First-principles data

Calculations on Al<sub>3</sub>GaLa(100) surface (I4mm) (10.6 Å thin film) with BEEF-vdW yield a calculated VBM–CBM gap of 0.00 eV.

With r²SCAN, we obtain for WTi<sub>2</sub> (I4/mmm) a calculated VBM–CBM gap of 0.00 eV.

With HSEsol, we obtain for Sn<sub>2</sub>AuSb(11-20) surface (R3m) (6.2 Å thin film) a calculated VBM–CBM gap of 0.00 eV.

Calculations on GaIn<sub>3</sub>P<sub>2</sub>Sb<sub>2</sub>(11-20) surface (R3m) (4.3 Å thin film) with HSE yield a calculated VBM–CBM gap of 2.03 eV.

Calculations on TiSc<sub>2</sub>B<sub>6</sub>(10-10) surface (P6/mmm) (18.5 Å thin film) with HSE yield a calculated VBM–CBM gap of 0.00 eV.

Measurements on bulk Ta2O5 (Amm2) find a band gap of 4.0 eV (powder, diffuse reflectance). With r²SCAN, we obtain for the (001) surface of B-Ta2O5 (C2/c) (13.4 Å film) a calculated VBM–CBM gap of 3.24 eV.

Calculations on SnCu<sub>2</sub>LaSb (P4/nmm) with HSE yield a calculated VBM–CBM gap of 0.00 eV.

Calculations on CuAg<sub>7</sub>(110) surface (P4/mmm) (8.1 Å thin film) with HSE yield a calculated VBM–CBM gap of 0.00 eV.